Calculated properties

Task: estimate the r²SCAN result for the (11-20) surface plane of Fe₉Si in R-3m.
Answer: electron work function 4.79 eV

Q: What does r²SCAN give for BaSiBi₂ in C2/c?
A: The total magnetic moment per atom is 0.00 μ_B/atom.

Q: What does r²SCAN give for Sc₂Ge₅ in Imma?
A: The volume per atom is 20.7 Å³/atom.

Task: estimate the r²SCAN result for the (10-11) surface plane of Na₂Hg₃Ge₂ in R-3m (remark: may be polar).
Answer: surface energy 0.35 J m-2

Q: What does r²SCAN give for K₂CoO₃ in P2₁/m?
A: The bulk modulus K is 39 GPa.

Q: What does r²SCAN give for AlHf2O3 in Pmma?
A: The volume per atom is 14.9 Å³/atom.

Task: estimate the r²SCAN result for Cr5C2Se in P1.
Answer: heat of formation -0.03 eV atom⁻¹

Q: What does r2SCAN+rVV10 give for YScHfSe₅ in C2/m?
A: The calculated smallest valence-to-conduction band separation at the same k-point is 1.31 eV.

Q: What does a test of r2SCAN's magnetic order (no splitting calculated) give for SrMoN2 in Pna21 (remark: not an altermagnet)?
A: The mean altermagnetic spin-splitting energy calculated with the HSE06 hybrid functional is 0.000 eV.

Task: estimate the r2SCAN+rVV10 result for Nb₄P₃N in R3m.
Answer: heat of formation -1.10 eV atom⁻¹

Q: What does r²SCAN give for Fe3Ge in Immm?
A: The maximum local moment m_max is 2.75 μ_B, the saturation magnetization is 1.85 T, the magnitude of the spin polarization at the Fermi level is 31 % and the energy of the lowest non-ferromagnetic order relative to the ferromagnetic state is 85 meV per magnetic atom.
Measurements on Fe3Ge (Pm-3m) find an ordered moment of 2.2 μB (for Fe, by magnetisation measurements). Measurements on Fe3Ge (ε (hexagonal), P63/mmc) find a saturation moment per atom of 1.65 μB.

Task: estimate the r2SCAN+rVV10 result for CTeO₅ in P-1.
Answer: volume per atom 12.3 Å³/atom

Task: estimate the r2SCAN+U result for Na₃Mn₃Si₂O₁₀ in Pm.
Answer: total magnetic moment per atom 0.22 μ_B/atom

Q: What does r2SCAN+U give for M-type hexaferrite barium ferrite?
A: The bulk modulus K is 182 GPa.

Q: What does HSE give for CuAlNF in I-42d?
A: The calculated smallest valence-to-conduction band separation at the same k-point is 2.42 eV.

Task: estimate the r²SCAN result for LaAlZrO₅ in Pbam.
Answer: volume per atom 12.9 Å³/atom

Task: estimate the r²SCAN result for BaSrGe₄ in P-3m1.
Answer: volume per atom 26.6 Å³/atom

Task: estimate the r²SCAN result for the (11-21) surface of Li5GaS4 in P3121.
Answer: surface energy 0.43 J m-2

Q: What does r2SCAN+DMFT at 600 K with a fixed double counting, paramagnetic give for Mo₂FeAl₈ in C2/m (double counting: fixed, bands: r2scan, kelvin: 600)?
A: The band gap of the paramagnetic state from DMFT is 0.0 eV, the max. long-lived local moment mz (DMFT, PM phase) is 1.19 μ_B and the largest DMFT instantaneous on-site magnetic moment (z component) is 1.90 μ_B.

Q: What does r²SCAN give for the (211) surface plane of MgGa₂S₄ (magnesium gallium sulfide) in I-4?
A: The surface energy is 0.60 J m-2.

Task: estimate the r²SCAN result for ZrPt3Si in Cmcm.
Answer: total magnetic moment per atom 0.00 μ_B/atom

Q: What does r2SCAN+rVV10 give for B₆As (boron subarsenide) in Pmna?
A: The mass density is 3.50 g/cc, the formation energy with respect to competing phases is 175 meV atom⁻¹ and the cohesive energy (E_coh) is 5.87 eV atom⁻¹.
Measurements on B6As (rhombohedral, R-3m) find a density of 3.58 g/cm³.

Q: What does r²SCAN give for FeAl₂B₂ in P4/mbm?
A: The mass density is 4.59 g/cc, the formation energy with respect to competing phases is 61 meV atom⁻¹, the cohesive energy (E_coh) is 4.97 eV atom⁻¹ and the total density of states (TDOS) at EF is 0.30 per eV per atom.

Task: estimate the r2SCAN+U result for Cd₂Mn₃O₈ in C2/m (remark: the magnetic order is undecided).
Answer: maximum local moment m_max 2.67 μ_B, saturation magnetization 0.72 T and energy of the lowest non-ferromagnetic order relative to the ferromagnetic state 0.0 meV per magnetic atom